Calculated properties

monoclinic FePt2Pd2Ni3 in P2/m / HSE / net moment 1.0 μB/atom
orthorhombic Pu2Pt(001) surface in Pnma, t_film = 9.2 Å / optPBE-vdW / net moment 3.9 μB/atom
MnCr2TaO8, (010) film, about 10 Å thick (on the ordered crystal's own axes), with Se for the outermost O / GGA-PBEsol / net moment 0.7 μB/atom
tetragonal VNi2Al(110) surface in P4/mmm, t_film = 3.7 Å / GGA-PBEsol / net moment 0.2 μB/atom
tetragonal RhPd4Ni4(110) surface in I4/mmm, t_film = 5.6 Å / GGA-PBEsol / net moment 0.6 μB/atom
Nb5CrMn4 in P4/mmm, (101) surface, 11.9 Å film / r²SCAN / net moment 0.5 μB/atom
tetragonal Sc5CoGa4(110) surface in P4/mmm, t_film = 9.1 Å / HSE / net moment 0.0 μB/atom
hexagonal Ti6CoS2(10-10) surface in P-62m, t_film = 17.3 Å / GGA-PBEsol / net moment 0.1 μB/atom
tetragonal PrCuSb2 in P4/nmm / rVV10+U / net moment 0.5 μB/atom; vs measured: saturation moment per atom 0.35 μB (layered tetragonal, single crystal, in a saturating field, along c, 3 K, SQUID magnetisation)
rhombohedral VTlF2(11-20) surface in R-3m, t_film = 8.2 Å / r2SCAN+D3(BJ)-ATM / net moment 0.8 μB/atom
trigonal NiRhF6 in P312 / r²SCAN / net moment 0.4 μB/atom
GdRuO4 in P21/c / r²SCAN (remark: not the ground state) / net moment 1.7 μB/atom
trigonal CoPt2Ni3(11-20) surface in P3m1, t_film = 6.6 Å / GGA-PBEsol / net moment 0.8 μB/atom
BaRhTeO6, (11-20) slab, ca. 8 Å thick, in the ordered crystal's own setting, outermost O sites occupied by Se / HISS / net moment 0.0 μB/atom
BaFeN3 in C2/m, (010) surface, 6.6 Å film / r²SCAN (remark: doubtful) / net moment 0.2 μB/atom
WHfTiS6 in P312 / DFT-LDA / net moment 0.0 μB/atom
tetragonal Co3Cu in P4/mmm / GGA-PBEsol / net moment 1.2 μB/atom
L21 TbPd2Sn(110) surface, t_film = 9.5 Å / HSE / net moment 1.6 μB/atom
tetragonal SmPtSi in I41md / PBEsol+U / net moment 1.8 μB/atom
monoclinic Co2PtNi8(100) surface in C2/m, t_film = 12.3 Å / r²SCAN / net moment 0.9 μB/atom
Ru2CoCu in P-6m2 / r²SCAN (remark: doubtful) / net moment 0.4 μB/atom
tetragonal GdZnAsO(100) surface in P4/nmm, t_film = 7.9 Å / LDA+U / net moment 1.8 μB/atom
rhombohedral Co2Cu3Al2 in R3m / r2SCAN+rVV10 / net moment 0.5 μB/atom
MnO2 in I4/m / GGA-PBEsol (remark: not the ground state) / net moment 1.0 μB/atom